Simulation summary

| compound | symmetry | system | method | computed bandgap energy [eV] | expt. |
|---|---|---|---|---|---|
| SrMn2C2 | I4/mmm, No. 139 | - | HISS | 0.0 | - |
| BaScLiSSe2 | Cmcm | -1% biaxial strain in the (100) plane | r²SCAN+D3(BJ)-ATM | 1.5 | - |
| MgCdSSe | Pmm2, No. 25 | - | TPSS | 1.8 | - |
| LaOBr | P4/nmm, No. 129 | - | PBEsol+SOC | 3.4 | optical gap = 5.35 eV (powder, diffuse reflectance edge) |
| Ga5P2As2Sb | Imm2 | - | r2SCAN | 0.9 | - |
| Ag2ZrF6 | P-31m | - | QSGW | 7.3 | - |
| LaAgCdSb2 | P3m1, No. 156 | under 3 GPa | WC | 0.2 | - |
| AlB2N3 | I-4m2 | at 3 GPa | PBE0-1/3 | 6.1 | - |